crystal  space group  case  method  remark  result  experimental value
MoCoSi  F-43m, no. 216  -  PET-OMat-S (machine-learned potential)  -  V/N 14.2 Å^3/atom  -
hexagonal gadolinia  P-3m1, no. 164  -  GGA-PBEsol  -  magnetic moment 2.80 Bohr magnetons per atom  -
Na5MnO5  C2/c  spins ferromagnetic  PBE+U  -  V/N 13.7 Å^3/atom  -
InAgTe2  P-421m, no. 113  -  vdW-DF-cx  doubtful  N(E) within ~0.2 eV of EF 0.233 states/eV per atom  -
MoCo3Si8  Cmmm, no. 65  -  LDA  -  formation energy -0.37 eV/atom  -
wurtzite cadmium sulphide  -  pressure: 3 GPa  GGA-PBEsol  -  V/N 23.8 Å^3/atom  CdS (P63mc) at ambient pressure: volume = 25.12 Å³/atom (diffraction)
selenium  C2/m, no. 12  -  PBE+D3(BJ)  doubtful: the k-mesh, or the interpolation on it, may be too coarse  N(E) within ~0.2 eV of EF 0.173 states/eV per atom; mean Fermi speed 5.888 10⁵ m/s  -
PTO  P4mm, no. 99  (001) in-plane biaxial strain of +2.4%  r²SCAN  -  calculated lowest direct band-gap energy E_dir 2.267 eV  -
Lu2CdS4  Fd-3m  +1.6% biaxial strain in the (001) plane, other dimensions held  HSE06@PBE  -  calculated bandgap energy 2.17 eV  unstrained Lu2CdS4 (Fd-3m): band gap = 2.5 eV (powder, 300 K, optical)
SiGe  Cm, no. 8  (010) in-plane biaxial strain of +0.8%  MACE-MPA-0 (machine-learned potential)  -  ΔE vs. the undeformed cell 1.388 meV per atom; mean in-plane normal stress in the tension-positive convention 1.265 GPa  -
germanium monosulfide  -  freestanding sheet, -3% in-plane biaxial strain  GGA-PBE  -  calculated bandgap energy 1.22 eV  -
Cd3Zn3S4Se2  P3m1  -2% biaxial strain in the (0001) plane  GGA-PBE  -  hole eff. mass (directional harmonic avg.) 0.394 m₀; ΔE vs. the undeformed cell 6.807 meV per atom; mean in-plane normal stress in the tension-positive convention -2.112 GPa  -